Calculated properties

| crystal | symmetry | case | theory | remark | result | experiment |
|---|---|---|---|---|---|---|
| Ti2ZrS4Se2 | No. 156 | - | HSE12 | - | theoretical minimum direct energy gap 0.929 eV | - |
| TiTaMnNi | No. 216 | +1% biaxial strain in the (001) plane, other dimensions held | r2SCAN+SOC | - | average DOS within approximately ±0.2 eV of the Fermi level 1.092 states/eV per atom; average vF 2.695 10⁵ m/s; E_strained − E_unstrained 3.926 meV per atom; average in-plane normal stress (+ tensile, − compressive) 4.417 GPa | - |
| ordered Ba0.5Ca0.5 | No. 59 | on the lattice of BaSr | HSE12s | - | average DOS within approximately ±0.2 eV of the Fermi level 1.044 states/eV per atom; average vF 2.431 10⁵ m/s | - |
| LaTi3 | Cmmm | - | HSE06 | doubtful: it relaxed to a cell whose proportions differ from the given one's by over 8% | average DOS within approximately ±0.2 eV of the Fermi level 0.773 states/eV per atom; average vF 3.169 10⁵ m/s | - |
| MoN2F4 | P-1 | at 1 GPa | rVV10 | - | min. optical phonon freq. at Γ (imag. as negative) 31.84 1/cm | - |
| NaLiO | No. 216 | - | LDA | - | heat of formation -1.61 eV per atom | - |
| CuAuSn | No. 139 | - | AM05 | - | volume per atom 17.7 Å3/atom | - |
| La2AuGe | No. 38 | - | HSE06 | - | transverse acoustic velocity vT in polycrystalline form 1.912 km s⁻¹; ΘD (elastic) 209.7 K | - |
| Zn3S2Se | R3m | - | DSH | - | theoretical minimum direct energy gap 3.268 eV | - |
| anti-CdI2-type Ti2O | - | +2% uniaxial strain along [1-100] | r2SCAN | - | a-axis length 2.994 Å; cell parameter along the c axis 4.787 Å; crystal density 5.055 g/cm^3; average nearest-neighbor distance ⟨dNN⟩ 2.134 Å; shortest Ti nearest-neighbour distance 2.134 Å; longest Ti–X distance (X = first-shell neighbor) 2.162 Å | unstrained Ti2O (anti-CdI2 type, P-3m1): a = 2.96 Å (298 K); unstrained Ti2O (hexagonal, P-3m1): density = 5 g/cm³ (X-ray density) |
| HfPtS4 | No. 164 | -2% biaxial strain in the (0001) plane | HSE06+D3 | - | theoretical minimum direct energy gap 2.273 eV; E_strained − E_unstrained 11.23 meV per atom; average in-plane normal stress (+ tensile, − compressive) -4.377 GPa | - |
| GaSbSe4 | No. 112 | - | PET-OMat-S+D3(BJ) (machine-learned potential) | - | arithmetic mean of the Voigt and Reuss shear moduli 5.30 GPa; E_VRH 14.23 GPa; C11 42.44 GPa; C12 -0.89 GPa; C13 8.42 GPa; C33 21.23 GPa | - |
| Cu3Ni4Ge2 | No. 164 | - | HSE06 | - | volume per atom 11.5 Å3/atom | - |
| SnCSi | No. 44 | +1.2% biaxial strain in the (001) plane | r2SCAN | without LO-TO splitting | highest optical phonon frequency at Γ 598 1/cm | - |
| Mg4P2O | I4/mmm | - | LDA | - | min. optical phonon freq. at Γ (imag. as negative) 127.7 1/cm; ⟨ε∞⟩ 8.236; directionally averaged long-wavelength refractive index 2.870 | - |
| TiTaMo2 | No. 216 | - | r2SCAN | - | C44 53.30 GPa; νH 0.365; longitudinal sound velocity vl (polycrystalline) 5.236 km s⁻¹; transverse acoustic velocity vT in polycrystalline form 2.417 km s⁻¹; ΘD (elastic) 320.0 K | - |
| Ca3Zn2Ga | P4/mmm | - | HISS | - | bulk modulus B0 34 GPa | - |
| SrBe2As2 | No. 139 | - | HSE06 | - | heat of formation -0.72 eV per atom | - |
| HfZr2As4 | No. 122 | - | PBEsol | - | bulk modulus B0 128 GPa | - |
| Sc3Pb2 | No. 166 | - | r2SCAN | - | average DOS within approximately ±0.2 eV of the Fermi level 1.158 states/eV per atom | - |
| Cs2K2OBr2 | No. 139 | - | Hartree-Fock | - | theoretical VBM–CBM gap 9.06 eV | - |
| wurtzite MgSe | No. 186 | - | r2SCAN | without LO-TO splitting | highest optical phonon frequency at Γ 296 1/cm | - |
| BaMoO4 | No. 63 | - | r2SCAN | - | volume per atom 19.1 Å3/atom | BaMoO4 (I41/a): volume = 16.67 Å³/atom (298 K, diffraction) |
| NbV2Si6 | No. 21 | - | r2SCAN | - | crystal density 5.060 g/cm^3; average nearest-neighbor distance ⟨dNN⟩ 2.489 Å; a-axis length 4.657 Å; lattice parameter b 7.991 Å; cell parameter along the c axis 6.407 Å; mean V-site bond distance (CN = 10) 2.609 Å | - |